How well do first-principles methods describe AgF2 (Pbca)?

Volume. Experiment gives 13.80 Å³/atom (diffraction) and 13.59 Å³/atom (diffraction). Calculations give 14.65 Å³/atom with HSE06 hybrid DFT and 15.37 Å³/atom with DFT (PBE).

Formation energy. Experiment gives -360 kJ/mol, or -1.244 eV/atom (formation enthalpy, 298 K). Calculations give -1.139 eV/atom with DFT (PBE) and -1.172 eV/atom with HSE06 hybrid DFT.

Density. Experiment gives 5.942 g/cm³ (293 K). Calculations give 5.51 g/cm³ with HSE06 hybrid DFT and 5.25 g/cm³ with DFT (PBE).